FePt3Ni2 (Pmmm), +1.5% biaxial strain in the (001) plane
functional: EAM (force field)
energy relative to the unstrained cell: 4.785 meV/atom
mean in-plane stress, positive in tension: 4.049 GPa

Cr2OTeCl2 (Pmm2), on the lattice of Cr2OTeBr2
functional: DFT (PBE)
net moment: 1.09 μB per atom

Hf3TiO8 (P2/m), -0.5% biaxial strain in the (100) plane
functional: SCAN
energy relative to the unstrained cell: 0.707 meV/atom
mean in-plane stress, positive in tension: -1.659 GPa

ordered Mg0.5Zn0.5O (No. 8), +2.4% uniaxial deformation along [010]
functional: r2SCAN meta-GGA
hole mass (harmonic mean over directions): 1.053 m_e
energy relative to the unstrained cell: 2.429 meV/atom
uniaxial stress, positive in tension: 2.754 GPa

Ba2MnVO6 (No. 25), biaxially strained by -1.5% in the (001) plane
functional: DFT (PBEsol)
lattice constant a: 3.856 Å
lattice constant b: 7.604 Å
lattice constant c: 4.039 Å
density: 6.681 g/cm³
mean distance to the nearest neighbour: 2.038 Å
shortest distance from Mn to its first shell of neighbours: 1.928 Å

silicon carbide (SiC) (No. 160)
functional: DFT (PBEsol)
energy of formation: -0.10 eV per atom
experiment: SiC (phase not stated): formation enthalpy -15 kcal/mol (298 K)

ordered Si0.75Ge0.25O2 (No. 148), biaxially strained by -1.5% in the (0001) plane
functional: DFT (PBEsol)
mean electron mass: 0.39 electron masses

CoSi (P63/mmc), started as NiAs type
functional: GFN1-xTB (tight binding)
volume: 12.9 Å³ per atom

manganese gallium nitride (Mn3GaN) (No. 221)
functional: RPBE
volume: 11.0 Å³ per atom
experiment: volume 11.85 Å³/atom (diffraction)

rock-salt lithium chloride, +2% biaxial strain parallel to (110), zero out-of-plane strain
functional: DFT (PBEsol)
energy relative to the unstrained cell: 2.877 meV/atom
mean in-plane stress, positive in tension: 1.575 GPa

3R-MoSSe (R3m)
functional: GW (G0W0@PBEsol)
calculated smallest direct gap: 2.068 eV

HfNb2CN2 (P3m1), +1% biaxial strain in the (11-20) plane
functional: r2SCAN meta-GGA
calculated band gap: 0.00 eV